Simulation summary

HSE06 hybrid DFT gives Cu3AsSe2S2 (#31) (temperature: 300) a lattice thermal cond. κ_latt ∥ c (T = 300 K, HSE06, Boltzmann eq.) of 2.56 W/(m·K). HSE06 hybrid DFT gives magnesium zirconate (#148) (temperature: 300, grain: 20) a lattice thermal cond. κ_latt ∥ c (T = 300 K, HSE06, Boltzmann eq.) of 8.78 W/(m·K). HSE06 hybrid DFT predicts that wurtsalt ZnZrN2 (temperature: 300) has a lattice thermal cond. κ_latt ∥ c (T = 300 K, HSE06, Boltzmann eq.) of 8.87 W/(m·K). HSE06 hybrid DFT gives monoclinic indium tantalate (temperature: 300) a lattice thermal cond. κ_latt ∥ c (T = 300 K, HSE06, Boltzmann eq.) of 15.33 W/(m·K). HSE06 hybrid DFT predicts that monoclinic copper germanium sulfide (temperature: 300) has a lattice thermal cond. κ_latt ∥ c (T = 300 K, HSE06, Boltzmann eq.) of 4.09 W/(m·K). Experiment gives Cu2GeS3 (Cc) a thermal conductivity of 1.2 W/(m K) (polycrystal, 298 K). HSE06+D3 gives ZnIn2Se4 (P-3m1) (temperature: 300) a lattice thermal cond. κ_latt ∥ c (T = 300 K, HSE06, Boltzmann eq.) of 0.96 W/(m·K). HSE06 hybrid DFT predicts that Y3BiS6 (#11) (temperature: 300) has a lattice thermal cond. κ_latt ∥ c (T = 300 K, HSE06, Boltzmann eq.) of 1.35 W/(m·K). HSE06 hybrid DFT gives HgCdO2 (C2/m) (temperature: 300) a lattice thermal cond. κ_latt ∥ c (T = 300 K, HSE06, Boltzmann eq.) of 12.46 W/(m·K). HSE06 hybrid DFT predicts that aluminum antimonide (temperature: 300) has a lattice thermal cond. κ_latt ∥ c (T = 300 K, HSE06, Boltzmann eq.) of 60.57 W/(m·K). Experiment gives it a thermal conductivity of 56 W/(m K) (300 K). HSE06 hybrid DFT gives sulvanite Cu3NbTe4 (#215) (temperature: 300) a lattice thermal cond. κ_latt ∥ c (T = 300 K, HSE06, Boltzmann eq.) of 4.35 W/(m·K). HSE06 hybrid DFT predicts that CaCd4Te5 (#119) (temperature: 300) has a lattice thermal cond. κ_latt ∥ c (T = 300 K, HSE06, Boltzmann eq.) of 1.41 W/(m·K). HSE06 hybrid DFT predicts that CoNbO4 (#12) (temperature: 300) has a lattice thermal cond. κ_latt ∥ c (T = 300 K, HSE06, Boltzmann eq.) of 25.21 W/(m·K). HSE06 hybrid DFT predicts that Sc2Si2O7 (P21/c) (temperature: 300) has a lattice thermal cond. κ_latt ∥ c (T = 300 K, HSE06, Boltzmann eq.) of 8.04 W/(m·K). In experiments on Sc2Si2O7 (C2/m), the thermal conductivity is 9.3 W/(m K) (polycrystal, 295 K, steady-state thermoreflectance). HSE06 hybrid DFT predicts that Cu2ZnGeTeS3 (#8) (temperature: 300) has a lattice thermal cond. κ_latt ∥ c (T = 300 K, HSE06, Boltzmann eq.) of 5.86 W/(m·K). HSE06 hybrid DFT gives Sr2Sn3O8 (#12) (temperature: 300) a lattice thermal cond. κ_latt ∥ c (T = 300 K, HSE06, Boltzmann eq.) of 11.20 W/(m·K). HSE06 hybrid DFT predicts that orthorhombic perovskite scandium aluminate (temperature: 300) has a lattice thermal cond. κ_latt ∥ c (T = 300 K, HSE06, Boltzmann eq.) of 11.67 W/(m·K). HSE06 hybrid DFT gives KLiZn3O4 (#8) (temperature: 300) a lattice thermal cond. κ_latt ∥ c (T = 300 K, HSE06, Boltzmann eq.) of 2.82 W/(m·K). HSE06 hybrid DFT predicts that T2-MgAl2C2 (P-3m1) (temperature: 300) has a lattice thermal cond. κ_latt ∥ c (T = 300 K, HSE06, Boltzmann eq.) of 15.04 W/(m·K). HSE06+D3 gives chalcopyrite CuGaTe2 (I-42d) (temperature: 300) a lattice thermal cond. κ_latt ∥ c (T = 300 K, HSE06, Boltzmann eq.) of 14.55 W/(m·K). Experiment gives CuGaTe2 (I-42d) a thermal conductivity of 0.064 W/(cm K), or 6.4 W/(m K) (chalcopyrite). HSE06 hybrid DFT predicts that ZnBeTe2 (#122) (temperature: 300) has a lattice thermal cond. κ_latt ∥ c (T = 300 K, HSE06, Boltzmann eq.) of 15.43 W/(m·K). HSE06 hybrid DFT gives HgGaSbTe (#160) (temperature: 300) a lattice thermal cond. κ_latt ∥ c (T = 300 K, HSE06, Boltzmann eq.) of 1.95 W/(m·K). HSE06 hybrid DFT predicts that ZnInGaO4 (R3m) (temperature: 300) has a lattice thermal cond. κ_latt ∥ c (T = 300 K, HSE06, Boltzmann eq.) of 17.53 W/(m·K). HSE06+D3 predicts that orthorhombic palladium disulfide (#61) (temperature: 300) has a lattice thermal cond. κ_latt ∥ c (T = 300 K, HSE06, Boltzmann eq.) of 5.21 W/(m·K). HSE06 hybrid DFT predicts that beta-lithium arsenate (temperature: 300) has a lattice thermal cond. κ_latt ∥ c (T = 300 K, HSE06, Boltzmann eq.) of 16.85 W/(m·K). HSE06+D3 gives tin monosulfide (#62) (temperature: 300) a lattice thermal cond. κ_latt ∥ c (T = 300 K, HSE06, Boltzmann eq.) of 2.15 W/(m·K). Measurements on it find a thermal conductivity of 1.23 W/(m K) (polycrystal, 295 K, less the electrons' part, laser flash). HSE06 hybrid DFT gives calcium metaniobate (#60) (temperature: 300) a lattice thermal cond. κ_latt ∥ c (T = 300 K, HSE06, Boltzmann eq.) of 5.58 W/(m·K). HSE06 hybrid DFT gives CsMgScS3 (#63) (temperature: 300) a lattice thermal cond. κ_latt ∥ c (T = 300 K, HSE06, Boltzmann eq.) of 2.46 W/(m·K). HSE06 hybrid DFT gives Ho2SeS2 (Fddd) (temperature: 300) a lattice thermal cond. κ_latt ∥ c (T = 300 K, HSE06, Boltzmann eq.) of 2.94 W/(m·K). HSE06+D3 gives CaSe3O8 (#15) (temperature: 300) a lattice thermal cond. κ_latt ∥ c (T = 300 K, HSE06, Boltzmann eq.) of 5.55 W/(m·K). HSE06 hybrid DFT predicts that ZnAlAsS (#31) (temperature: 300, grain: 20) has a lattice thermal cond. κ_latt ∥ c (T = 300 K, HSE06, Boltzmann eq.) of 17.17 W/(m·K). HSE06 hybrid DFT predicts that Sr2Ga2GeO7 (P21) (temperature: 300) has a lattice thermal cond. κ_latt ∥ c (T = 300 K, HSE06, Boltzmann eq.) of 2.06 W/(m·K). HSE06 hybrid DFT gives Sr2Sb2O7 (Imma) (temperature: 300) a lattice thermal cond. κ_latt ∥ c (T = 300 K, HSE06, Boltzmann eq.) of 3.12 W/(m·K) and a HSE06 isotope effect P = κ_pure/κ_nat − 1 on the lattice thermal conductivity at 300 K of 0.21 %.